Relaxed structures from a DFT study of interstitial B in Sb2Te3 (R-3m)

They can include metastable forms and reference structures, such as a clean host or a free molecule. Learned potentials proposed many of the starting structures, and made any amorphous part.

A periodic cell (BSb20Te30, charge +3), relaxed in r2SCAN+rVV10:
51
Lattice="10.7161 -3.7122 0 -4.2864 2.4748 -10.3073 0 14.8487 0" pbc="T T T"
Te -4.255 2.694 -10.255
Te -2.34 6.023 -10.29
Te 2.153 6.139 -10.302
B 6.452 1.22 -9.728
Sb 2.114 1.228 -8.373
Sb 0.028 4.936 -8.356
Sb 4.259 4.997 -8.362
Sb 2.162 8.641 -8.375
Sb 6.448 8.637 -8.401
Sb 0.027 12.346 -8.412
Sb -2.108 16.047 -8.355
Sb -2.122 8.678 -8.315
Sb 4.305 12.289 -8.343
Sb 6.421 1.237 -7.45
Te 2.129 3.726 -6.665
Te 0.004 7.442 -6.671
Te 4.284 7.419 -6.673
Te -2.129 11.133 -6.678
Te 2.146 11.118 -6.672
Te 6.447 11.095 -6.679
Te -0.003 14.832 -6.675
Te 4.144 -0.103 -6.458
Te -2.017 3.657 -6.432
Te 6.405 3.876 -6.431
Te 0.074 2.424 -3.779
Te 6.465 -1.295 -3.711
Te 4.36 2.422 -3.691
Te 8.616 2.482 -3.726
Te 2.185 6.202 -3.742
Te 6.437 6.184 -3.673
Te 8.571 9.834 -3.747
Te 0.019 9.893 -3.688
Te 4.306 9.877 -3.682
Te 2.193 13.543 -3.745
Sb 8.581 -2.513 -2.11
Sb 2.175 1.167 -2.098
Sb 6.437 1.223 -2.074
Sb 0.015 4.978 -2.107
Sb 4.292 5.028 -2.092
Sb -0.008 12.33 -2.11
Sb 2.157 8.675 -1.96
Sb 6.421 8.703 -1.973
Sb 4.316 12.333 -1.968
Sb 8.598 4.935 -1.941
Te 0.005 7.393 -0.057
Te 8.823 -0.163 -0.006
Te 4.345 -0.019 -0.005
Te 4.274 7.382 -0.016
Te 8.592 7.429 -0.026
Te 6.46 11.128 -0.043
Te 2.147 11.159 -0.014
